{"compound": "GaAlPSb", "space_group": "Pmm2", "method": "r2SCAN+rVV10", "polycrystalline transverse sound velocity [km/s]": 3.103, "Debye temperature ΘD from the average sound velocity [K]": 354.3}
{"compound": "C54 titanium disilicide", "space_group": "#70", "system": "-1.5% biaxial strain in the (010) plane", "method": "SevenNet-l3i5 (machine-learned potential)", "V/N [A^3/atom]": 13.9, "experimental value": "unstrained TiSi2 (Fddd): volume 14.14 Å³/atom (diffraction)"}
{"compound": "Sb₂B₃N₅", "space_group": "#160", "system": "+1% uniaxial strain along [0001]", "method": "SevenNet-l3i5 (machine-learned potential)", "V/N [A^3/atom]": 10.2}
{"compound": "TiGeSiO₆", "space_group": "#3", "method": "MACE-MPA-0 (machine-learned potential)", "V/N [A^3/atom]": 17.0}